Computed values

* Ag2O21Ta8 [C2/m]: SevenNet-l3i5 (machine-learned potential) formation energy -2.5 eV per atom
* Ge7Sn5 [P3]: PBE lattice constant a 7.483 Å, lattice constant c 7.129 Å, density 5.293 g/cm³, mean distance to the nearest neighbour 2.599 Å, shortest distance from Sn to its first shell of neighbours 2.631 Å, longest distance from Sn to its first shell of neighbours 2.805 Å
* Bi2Se3 [Pnma]: LDA lattice constant a 11.51 Å, lattice constant b 4.075 Å, lattice constant c 11.28 Å, density 8.224 g/cm³, mean distance to the nearest neighbour 2.785 Å, shortest distance from Bi to its first shell of neighbours 2.737 Å; vs experiment: a = 11.83, b = 4.09, c = 11.62 Å (diffraction, on the paper's own axes); Bi2Se3 (R-3m): density 7.51 g/cm³ (298 K)
* ordered Zr1.5Ti1.5CN2 [Cm], +1% strain applied along the [010] axis: r²SCAN lattice constant a 16.34 Å, lattice constant b 3.187 Å, lattice constant c 5.464 Å, density 6.159 g/cm³, mean distance to the nearest neighbour 2.184 Å, shortest distance from C to its first shell of neighbours 2.165 Å